## NiAs-type MgTe (P6_3/mmc, hexagonal)
HSE06@PBE results
calculated smallest direct gap: 2.577 eV
experimental value: MgTe (F-43m): band gap = 3.5 eV (quoted in the Experimental column of Table 1)

## Y2In3GaN6 (Cm)
HSE03 results
calculated smallest direct gap: 1.847 eV

## zinc-blende CuBr
HSE06+D3(BJ) results
calculated smallest direct gap: 2.130 eV
experimental value: band gap = 3.08 eV

## ordered W0.5Mo0.5S2, 2D slab, uniaxially strained by -2% along a shortest lattice vector
WC results
calculated smallest direct gap: 1.848 eV

## Ti2N2O (Cmc21)
DFT-PBEsol results
calculated smallest direct gap: 2.164 eV

## Hf4PtS8TeSe, 2D slab, +2.25% equibiaxial in-plane strain
DFT-r2SCAN results
calculated smallest direct gap: 0.705 eV

## trigonal ordered In0.75Ga0.25Te0.5Se0.5 (P3m1, trigonal), [1-100] axis strained by +2%, remaining dimensions unchanged
PBE+D3(BJ) results
remark: doubtful: the gap is so narrow that the bands may be crossed or inverted
calculated smallest direct gap: 0.095 eV

## Mg2GeSiO6 (R3)
DFT-PBEsol results
calculated smallest direct gap: 4.801 eV

## willemite-II Si3N4
HSE06@PBE results
calculated smallest direct gap: 5.739 eV
experimental value: Si3N4 (c (cubic), Fd-3m): band gap = 4.8 eV

## TiSi3O8 (P3m1)
DFT (LDA) results
calculated smallest direct gap: 4.324 eV

## trigonal InAl2P3 (P3m1, trigonal)
DFT-r2SCAN results
calculated smallest direct gap: 2.437 eV

## hexagonal PbZnSe2 (P-6m2, hexagonal)
DFT-HSE06 results
calculated smallest direct gap: 0.775 eV